## BaCu₂SiS₃Se (No. 1)
AM05 results
calculated band gap: 1.41 eV

## HfSiO4 (I41/amd), -1.5% biaxial strain in the (001) plane
GGA-PBEsol results
remark: without LO-TO splitting
highest optical phonon frequency at Γ: 1029 cm-1
lab value: unstrained HfSiO4 (I41/amd): highest zone-centre phonon 1018 cm⁻¹ (Raman spectroscopy)

## C40 NbSi2 (P6222)
PET-MAD-S 1.6 (machine-learned potential) results
V/N: 14.5 Å3/atom
lab value: volume 14.60 Å³/atom (diffraction)

## TiVC (No. 8)
HSE results
average DOS within approximately ±0.2 eV of the Fermi level: 0.499 states/eV per atom

## ordered In₀.₂₅Al₀.₇₅Sb (No. 25)
HSE results
calculated band gap: 1.52 eV

## KAlC₂O₆ (No. 148)
RPA@r²SCAN results
E_form: -2.11 eV atom⁻¹

## Li₃ReO₄ (No. 121)
HSE results
calculated Eg (direct): 2.154 eV

## Ga4NP2Bi (R3m)
r²SCAN results
remark: without LO-TO splitting
highest optical phonon frequency at Γ: 623 cm-1

## ZrAuAl (No. 38)
HSE results
V/N: 18.4 Å3/atom

## SnSi2Ge2 (Cm)
GFN1-xTB (tight binding) results
remark: without LO-TO splitting
highest optical phonon frequency at Γ: 373 cm-1

## ordered In₀.₅Ga₀.₅Se₀.₇₅Te₀.₂₅ (No. 8), +2% biaxial strain in the (100) plane
r²SCAN+D3(BJ) results
remark: without LO-TO splitting
highest optical phonon frequency at Γ: 277 cm-1

## Nb4GeC2Sb (P-6m2)
HSE results
average DOS within approximately ±0.2 eV of the Fermi level: 0.429 states/eV per atom

## LaAgCuZn3 (P-6m2)
r²SCAN results
electrical resistivity at 300 K: 21.9 μΩ·cm

## BaSr₄N₂O₂ (No. 12)
r²SCAN results
E_form: -1.48 eV atom⁻¹

## ZrMoAl₆ (No. 123)
PBEsol+SOC results
average DOS within approximately ±0.2 eV of the Fermi level: 0.430 states/eV per atom

## RuIr₅ (No. 65), +2% biaxial strain in the (001) plane
GGA-PBEsol results
minimum optical phonon frequency ω_min at the Γ point (imaginary modes negative): 107.1 cm-1